DFT results

* monoclinic Ir₂VRuSi₈ (P2/m), at 2.5 GPa: optB88-vdW mean density of states in a window of roughly ±0.4 eV centred on E_F 0.519 states/eV per atom
* hexagonal Ti (P6/mmm): PET-OMat-S (machine-learned potential) polycrystalline shear modulus in the Voigt-Reuss-Hill approximation 62.95 GPa, E_VRH 157.6 GPa, total energy relative to the hexagonal close-packed (A3) phase -5.52 meV per atom, ν (Hill average) 0.252, longitudinal sound velocity v_l (polycrystalline) 6.400 km/s, shear sound speed (polycrystalline) 3.685 km/s [experimental value: shear modulus = 60 GPa (polycrystal, resonant ultrasound), Young's modulus = 152 GPa (polycrystal, resonant ultrasound); Ti (P63/mmc): Poisson's ratio = 0.35 (298 K), longitudinal speed of sound = 6070 m/s (298 K), transverse speed of sound = 3125 m/s (298 K)]
* rhombohedral BiAgAuPd (R-3m), at 5 GPa: PET-OMAD-S (machine-learned potential) atomic volume 18 A^3/atom
* Cr2CN (R-3m), spins alternating (0001) planes: PBEsol ρ_calc 6.398 g cm⁻³, average nearest-neighbour interatomic distance 2.024 angstrom
* In3ScO6 (R3): PBE average electron effective mass 0.26 m_0
* InBNSb (Pmm2): PET-MAD-S 1.6 (machine-learned potential) lowest zone-centre optic mode frequency (negative when imaginary) -73.79 cm⁻¹
* rhombohedral GeNbO₄ (R-3m): MACE-MPA-0 (machine-learned potential) atomic volume 11 A^3/atom
* tetragonal AlInCuCr (P4mm): PBE (remark: not the ground state) mean density of states in a window of roughly ±0.2 eV centred on E_F 0.457 states/eV per atom, average Fermi velocity 4.290 10⁵ m/s, spin polarization near the Fermi level -25.89 %, maximum site-projected spin moment 2.424 μB